First-principles data

Task: estimate the rev-vdW-DF2 result for KLiTa2O6 [R3, no. 146] (-2.4% biaxial strain in the (0001) plane).
Answer: calculated band gap 3.00 eV

Task: estimate the WC result for HgGeO3 [R32, no. 155] (-3% biaxial strain in the (0001) plane).
Answer: calculated band gap 0.00 eV

Task: estimate the PW91 result for ScAlN2 [P4/mmm] (+3% biaxial strain in the (100) plane).
Answer: calculated band gap 0.63 eV

Measurements on unstrained GeO2 (rutile, P42/mnm) find a band gap of 4.68 eV (10 K, optical absorption).
Task: estimate the GW (G0W0@PBEsol) result for tetragonal GeO2 (+2.25% biaxial strain in the (001) plane, other dimensions held).
Answer: calculated band gap 2.56 eV

Q: What does rev-vdW-DF2 give for D019 Ti3In [P63/mmc]?
A: The calculated band gap is 0.00 eV.

Q: What does GFN1-xTB (tight binding) give for ScB5P6 [Amm2, no. 38]?
A: The calculated band gap is 0.00 eV.

As measured, unstrained W0.5Mo0.5S2 (alloy, P63/mmc) has a band gap of 1.4 eV (photoluminescence at ambient conditions).
Q: What does HSE06@PBE give for ordered W0.5Mo0.5S2 [P-6m2, no. 187] (+1.5% uniaxial strain along [0001])?
A: The calculated band gap is 1.49 eV.

Task: estimate the HSE06 result for Ba3Mn2O8 [R-3m, no. 166] (+1.5% uniaxial strain along [0001]).
Answer: calculated band gap 3.24 eV

Measurements on AlN (P63mc) find a band gap of 6.2 eV (wurtzite, 300 K, direct).
Task: estimate the GW (G0W0@PBE) result for AlN.
Answer: calculated band gap 5.50 eV

Task: estimate the RPBE result for InGaSc2N4 [P3m1] (P3m1 order with 10% unlike pairs).
Answer: calculated band gap 1.39 eV

Measurements on Nb2O5 (orthorhombic, Pbam) find a band gap of 3.5 eV.
Q: What does r²SCAN0 give for Nb2O5 [Pbam, no. 55]?
A: The calculated band gap is 4.87 eV.

Measurements on GaP (phase not stated) find a band gap of 2.26 eV (near room temperature).
Task: estimate the PBE result for GaP [R-3m].
Answer: calculated band gap 0.81 eV

Task: estimate the HSEsol result for CdHgCl2Br2 [P2_1/m, no. 11] (P21/m order with 67% unlike pairs).
Answer: calculated band gap 3.01 eV

In experiments on InN (P63mc), the band gap is 0.7 eV (photoluminescence).
Q: What does r²SCAN+SOC give for InN (remark: doubtful: so small a gap may close between the k-points)?
A: The calculated band gap is 0.09 eV.

Task: estimate the HSE06@PBE result for Ge3N2O3 [Cmc2_1, no. 36].
Answer: calculated band gap 2.74 eV

Task: estimate the HSE06@PBE result for GaB5N6 [P-62m, no. 189].
Answer: calculated band gap 5.23 eV